r2SCAN gives the (210) surface plane of orthorhombic Br4CsGa [Pnma] a surface energy of 0.1 J/m². Boltzmann transport with scattering in proportion to the density of states (r²SCAN's bands fitted to HSE06's, with spin-orbit coupling) predicts that rhombohedral Nb3SbTe13Ti3 [R3m] (temperature: 600, bands: hse06, doping: 21) has a Seebeck coefficient with 10²¹ electrons per cm³ at 600 K, with scattering in proportion to the density of states of -43 μV/K and a Seebeck coefficient with 10²¹ holes per cm³ at 600 K, with scattering in proportion to the density of states of 120 μV/K. r2SCAN predicts that tetragonal Cs5Ga2 [P4/mmm] (remark: the magnetic order is undecided) has a largest atomic moment of 0.05 μB, a magnetisation of 0.01 T and a size of the spin polarisation at Fermi level of 5 %. linear response in r²SCAN gives Nb3Se2 [I4/mmm] an electron-phonon coupling λ of 0.40. r2SCAN gives tetragonal CaPr3Zn2 [P4/mmm] (remark: 4f moments left out) a magnetic moment of 0.0 μB per atom. r²SCAN+U predicts that orthorhombic CuO2Rh [Pmna] has a volume of 12 Å³ per atom. In experiments on CuO2Rh (R-3m), the volume is 11.71 Å³/atom (diffraction). HSE06 predicts that K2BiNbO6 [Fm-3m] has a calculated least direct gap of 2.15 eV, a density of 5.92 g/cm³ and an energy above competing phases of 44 meV/atom. r2SCAN predicts that monoclinic K2S4Se [C2/c] (temperature: 300) has a lattice thermal conductivity along c at 300 K by the Boltzmann equation in r2SCAN of 0.55 W/(m K). r2SCAN predicts that orthorhombic AlLiS4Si [I222] has a density of 1.94 g/cm³, an energy above competing phases of 35 meV/atom and a cohesive energy of 4.23 eV/atom. r²SCAN+rVV10 gives rhombohedral In3Na2Te6Zr [R-3m] a volume of 29 Å³ per atom. r2SCAN gives cubic FrO3Pa [Fd-3m] a formation energy of -3.2 eV per atom. r²SCAN+U gives rhombohedral Fe2KO6Sb [R-3] a magnetic moment of 0.0 μB per atom. G0W0@r²SCAN gives paraelectric LiNbO3 [R-3c] a calculated least direct gap by G0W0, before the exciton of 4.26 eV. r2SCAN predicts that cubic Co3Fe5 [Im-3m] has a shear modulus of 122 GPa and a Young's modulus of 306 GPa. r2SCAN predicts that trigonal HfN6Ta4W [P3] has a density of 14.24 g/cm³, an energy above competing phases of 108 meV/atom, a cohesive energy of 7.47 eV/atom and a states at Fermi level of 0.08 per eV per atom. Boltzmann equation in the hybrid HSE06 gives orthorhombic CuO4Pd3 [Pmna] (temperature: 300) a mean width of the phonons, as a share of their frequency, at 300 K by the Boltzmann equation in HSE06 of 0.40 % and a share of the lattice thermal conductivity that is tunnelling between modes at 300 K by the Boltzmann equation in HSE06 of 0.42 %. Boltzmann equation in r²SCAN gives orthorhombic LaOSe [Cmce] (temperature: 300) a mean lattice thermal conductivity at 300 K by the Boltzmann equation in r2SCAN of 2.86 W/(m K), a lattice thermal conductivity in its worst direction at 300 K by the Boltzmann equation in r2SCAN of 1.70 W/(m K), a ratio of the best direction's lattice thermal conductivity to the worst's at 300 K by the Boltzmann equation in r2SCAN of 2.08, a mean width of the phonons, as a share of their frequency, at 300 K by the Boltzmann equation in r2SCAN of 3.35 % and a share of the lattice thermal conductivity that is tunnelling between modes at 300 K by the Boltzmann equation in r2SCAN of 8.29 %. r2SCAN predicts that SnSi7N10 [P21/m] (temperature: 300) has a mean lattice thermal conductivity with one isotope of each element at 300 K by the Boltzmann equation in r2SCAN of 38.78 W/(m K), a share of the heat-carrying phonons' scattering that is by four-phonon collisions at 300 K by the Boltzmann equation in r2SCAN of 2.7 % and a free path beyond which half of the heat is carried at 300 K by the Boltzmann equation in r2SCAN of 69.4 nm. r²SCAN+rVV10 gives trigonal CsP2ScSe6 [P312] a magnetic moment of 0.0 μB per atom. G0W0 with spin-orbit coupling gives chalcopyrite GeSb2Zn a calculated band gap of 0.3 eV. r²SCAN+U predicts that tetragonal Fe2GdNaO12Ti4 [P42mc] has a volume of 11 Å³ per atom. HSE06 predicts that BaLa4Si3O13 [P-3] (temperature: 300) has a lattice thermal conductivity in HSE06 at 300 K in the best direction of 1.55 W/(m K), a mean lattice thermal conductivity with one isotope of each element at 300 K by the Boltzmann equation in HSE06 of 1.40 W/(m K), a share of the heat-carrying phonons' scattering that is by four-phonon collisions at 300 K by the Boltzmann equation in HSE06 of 15.6 %, a free path beyond which half of the heat is carried at 300 K by the Boltzmann equation in HSE06 of 14.5 nm, a lattice thermal conductivity along a at 300 K by the Boltzmann equation in HSE06 of 1.32 W/(m K) and a lattice thermal conductivity along b at 300 K by the Boltzmann equation in HSE06 of 1.32 W/(m K). r²SCAN, from the optical spectrum predicts that orthorhombic ordered CaGe0.5Si0.5 [Amm2] has a plasma energy of the free electrons of 2.75 eV. r2SCAN predicts that cubic Be16Li3Pd4Si [P-43m] has a density of 4.52 g/cm³, an energy above competing phases of 36 meV/atom, a cohesive energy of 3.92 eV/atom and a states at Fermi level of 0.15 per eV per atom. r2SCAN gives cubic CoMn [Pm-3m] a density of 8.25 g/cm³, an energy above competing phases of 71 meV/atom, a cohesive energy of 4.10 eV/atom and a states at Fermi level of 0.74 per eV per atom. r²SCAN, from the optical spectrum gives TiPd3Pt4 [I4/mmm] a plasma energy of the free electrons of 4.19 eV. G0W0@r²SCAN gives triclinic InK11O16P4 [P1] a calculated least direct gap by G0W0, before the exciton of 6.78 eV. r2SCAN predicts that monoclinic ordered MgIn1.5Al0.5O4 [C2/m] has a static dielectric constant of 10. r2SCAN predicts that MgV2B6 [R-3m] has a volume of 8 Å³ per atom. r2SCAN gives cubic Co2MnNb [Fm-3m] a formation energy of -0.2 eV per atom. isotropic Eliashberg theory in r²SCAN gives ScTi4N5 [C2/m] a superconducting temperature by isotropic Eliashberg theory of 5.9 K. PBEsol gives rhombohedral K3Mn2O8 [R-3m] (remark: the magnetic order is undecided) a magnetic moment of 0.1 μB per atom.